Computed values

We ran PBEsol on Ga3IrRh2 [P4/mmm, no. 123] and found that its atomic volume is 13.5 A^3/atom. We ran HISS+SOC on Rh5W3 [Amm2, no. 38] and found that its calculated energy band gap is 0.00 eV. When Mo8Pd [I4/mmm, no. 139] (lattice parameters set to Nb8Pd values) is calculated with PBEsol, the calculated energy band gap is 0.00 eV. We ran PBEsol on NaCaScF6 [P3] and found that its incompressibility is 90 GPa. When Ga3N5Y2 [Imm2, no. 44] is calculated with r2SCAN, the atomic volume is 12.8 A^3/atom. When As2B3Sb [P-4m2, no. 115] is calculated with r2SCAN, the formation energy per atom is 0.08 eV atom⁻¹. When MgSnZr2 [P4/mmm, no. 123] is calculated with OFR2, the formation energy per atom is -0.34 eV atom⁻¹. We ran SCAN+rVV10 on Ge2Pb5S5Se2 [R3m, no. 160] (remark: doubtful: it includes the strain energy of another functional's geometry) and found that its formation energy per atom is -0.48 eV atom⁻¹. We ran HSE06 on Ca2InLaO [P4/mmm, no. 123] and found that its density of states within about 0.4 eV of the Fermi energy is 0.184 states/eV per atom and its maximum phonon frequency at Γ (simulation cell) is 310.4 cm-1. We ran r2SCAN on AlCd2In3O8 [R-3m, no. 166] and found that its atomic volume is 13.0 A^3/atom. When MgCdPb4S2Se4 [Cm] is calculated with LDA (remark: doubtful: it includes the strain energy of another functional's geometry), the excess enthalpy over a mechanical mixture of Cmc21 MgPb2SSe2 and Cmc21 CdPb2SSe2 is 0.476 meV per atom. When NiPtRu4 [Cmmm, no. 65] is calculated with MVS, the density of states within about 0.2 eV of the Fermi energy is 0.969 states/eV per atom. When Cu2Rb2SSe [Amm2, no. 38] is calculated with r2SCAN+D3(BJ) (remark: without LO-TO splitting), the top zone-centre optical mode is 410 cm-1. When CGeSi4 [P3m1, no. 156] is calculated with PBEsol, the formation energy per atom is 0.29 eV atom⁻¹. Experiment gives SiC (P63mc) a volume of 10.34 Å³/atom (diffraction). When 2H-SiC [P63mc] is calculated with LDA, the atomic volume is 10.2 A^3/atom. In the lab, Al0.5Ga0.5N (alloy, P63mc) shows an electron mobility of 74 cm²/(V s) (film, 4.4e+18 carriers per cm³, n-type, Si-In co-doped). In the lab, Al0.5Ga0.5N (alloy, wurtzite, P63mc) shows a hole mobility of 2.7 cm²/(V s) (film, 2.2e+17 carriers per cm³, p-type, Mg-doped, on AlN/sapphire template). We ran PBEsol on HSE06 bands + SOC on AlGaN2 [R-3m, no. 166] (+2.25% uniaxial strain parallel to [0001]) and found that its spherically averaged electron mobility μn (300 K) is 509.8 cm²/(V s), its electron mobility along the stress direction at room temperature is 500.5 cm²/(V s), its average electron mobility perpendicular to the stress at room temperature is 514.4 cm²/(V s), its hole mobility μh at room temperature (averaged over directions) is 31.24 cm²/(V s), its hole mobility along the stress direction at room temperature is 7.592 cm²/(V s) and its mean transverse hole mobility μh (⊥ loading axis, T = 300 K) is 43.06 cm²/(V s).